Computed values

Er4Mg3Si2 (P2/m), (10-1) surface
functional: DFT (r2SCAN)
surface formation energy: 0.98 J/m²

Tb2Al2Si3 (R-3m)
functional: DFT (r2SCAN)
remark: 4f moments left out
magnetic moment per atom: 0.00 μ_B/atom

Pr₂NiSn₆ (Cmmm, #65)
functional: DFT (r2SCAN)
atomic volume: 25.8 Å³ per atom

wolframite-type InVO₄
functional: r²SCAN+rVV10
calculated density: 5.85 g/cm³
E_hull (compound itself excluded from the hull): 29 meV/atom
cohesive energy: 5.45 eV atom⁻¹
lab value: InVO4 (phase not stated): density = 4.61 g/cm³ (crystalline phase)

SnIrBr₅ (P2₁, #4), (1 0 1̄) facet
functional: DFT (r2SCAN)
IP: 6.43 eV

MgZn₃O₄ (Pmn2₁, #31)
functional: DFT (r2SCAN)
computed band gap: 1.95 eV
lab value: MgZn3O4 (alloy, P63mc): band gap = 3.83 eV (film, optical absorption)

Be₃Zr₂O₇ (P4̄2₁m, #113)
functional: DFT (r2SCAN)
shear modulus: 115 GPa
Young modulus: 289 GPa

TaNb38O40 (P1), (111) surface
functional: DFT (r2SCAN)
surface formation energy: 1.97 J/m²